Computed values

With PET-MAD-S 1.6 (machine-learned potential), we obtain for Si2GeSn (P3m1) a volume of 24.3 Å³ per atom.

Calculations on Nb4AsP3 (C2) with PET-OMat-S (machine-learned potential) yield a volume of 16.6 Å³ per atom.

With DFT-PBEsol, we obtain for W2VCN2 (Cm) a volume of 9.6 Å³ per atom.

With PET-MAD-S 1.6 (machine-learned potential), we obtain for PZT 50/50 (I4mm) a volume of 13.6 Å³ per atom.

With PET-OMAD-S (machine-learned potential), we obtain for TaGe (F-43m) a volume of 24.1 Å³ per atom.

With DFT-PBE, we obtain for zirconium titanate (Pmmn) a volume of 10.9 Å³ per atom.

Calculations on Sr2AsH (P4/mmm) (-3% biaxial strain in the (001) plane) with DFT (LDA) yield a volume of 23.6 Å³ per atom.

Calculations on TiSiO4 (F-43m) with DFT (r2SCAN) yield a volume of 20.5 Å³ per atom.

Calculations on PbBi2Y (P4/mmm) with DFT-PBEsol yield a volume of 28.7 Å³ per atom.

With MACE-MPA-0 (machine-learned potential), we obtain for HfZrTi2O8 (I-4) (-1.2% biaxial strain in the (001) plane) a volume of 10.9 Å³ per atom.

Calculations on Hf3SiO8 (C2/m) (+1% biaxial strain in the (010) plane) with DFT-PBE yield a volume of 11.6 Å³ per atom.

With DFT (r2SCAN), we obtain for BaFeO3 (Pm-3m) (spins ferromagnetic) a volume of 12.2 Å³ per atom. In the lab, BaFeO3 (R3m) shows a volume of 13.08 Å³/atom (293 K, diffraction).

With PET-OMat-S (machine-learned potential), we obtain for Sn3P4 (P63/m) a volume of 30.0 Å³ per atom.

Calculations on Ge4S5Se3 (Cm) with DFT-PBE yield a volume of 21.7 Å³ per atom.

With DFT-PBE, we obtain for lithium chloride (P63mc) a volume of 21.7 Å³ per atom. Experimentally, LiCl (Fm-3m) has a volume of 17.00 Å³/atom (diffraction).

With DFT-PBEsol, we obtain for LiNbO3-type manganese titanate (at 2.5 GPa) a volume of 10.4 Å³ per atom. In experiments on MnTiO3 (R-3) at ambient pressure, the volume is 10.89 Å³/atom (diffraction).